## GaTa2F11 (space group Ibam)
r2SCAN results
remark: has imaginary modes; without LO-TO splitting
highest zone-center phonon frequency: 701 cm⁻¹

## CsAgTeS3 (space group P21/c)
r2SCAN+rVV10 results
remark: without LO-TO splitting
highest zone-center phonon frequency: 365 cm⁻¹

## CaSc2O4 (space group Pnma)
r2SCAN results
remark: without LO-TO splitting
highest zone-center phonon frequency: 692 cm⁻¹

## Li2AlO4B (space group P2_1/c, No. 14)
r2SCAN results
remark: without LO-TO splitting
highest zone-center phonon frequency: 1432 cm⁻¹

## Ti11Ba4O26 (space group P1, No. 1)
r2SCAN results
remark: without LO-TO splitting
highest zone-center phonon frequency: 910 cm⁻¹

## Sn3Ba2O8 (space group C2/m, No. 12)
r2SCAN results
remark: without LO-TO splitting
highest zone-center phonon frequency: 618 cm⁻¹

## SnCuYSe3 (space group Cmcm, No. 63)
r2SCAN results
remark: has imaginary modes; without LO-TO splitting
highest zone-center phonon frequency: 202 cm⁻¹

## VSnCaF6 (space group P-31c, No. 163)
r2SCAN+U results
remark: has imaginary modes; without LO-TO splitting
highest zone-center phonon frequency: 466 cm⁻¹

## CaTa2O11P2 (space group C2/c, No. 15)
r2SCAN results
remark: without LO-TO splitting
highest zone-center phonon frequency: 1185 cm⁻¹

## Li8PuO6 (space group R-3)
r2SCAN results
remark: without LO-TO splitting
highest zone-center phonon frequency: 649 cm⁻¹

## Tc2KCs3O8 (space group C2/m, No. 12)
r2SCAN results
remark: has imaginary modes; without LO-TO splitting
highest zone-center phonon frequency: 886 cm⁻¹

## tetragonal spinel Mn3O4
r2SCAN+U results
remark: without LO-TO splitting
highest zone-center phonon frequency: 642 cm⁻¹
observed: highest zone-centre phonon = 660 cm⁻¹ (tetragonal spinel, single crystal, 300 K, Raman scattering)

## VPO4F (space group C2/c, No. 15)
r2SCAN+U results
remark: without LO-TO splitting
highest zone-center phonon frequency: 1152 cm⁻¹

## Y2CrO6 (space group I-42m)
r2SCAN results
remark: without LO-TO splitting
highest zone-center phonon frequency: 980 cm⁻¹

## Pt3Ba2O8 (space group R-3m, No. 166)
r2SCAN results
remark: without LO-TO splitting
highest zone-center phonon frequency: 613 cm⁻¹

## AlRbF4 (space group P4/mmm, No. 123)
r2SCAN results
remark: without LO-TO splitting
highest zone-center phonon frequency: 675 cm⁻¹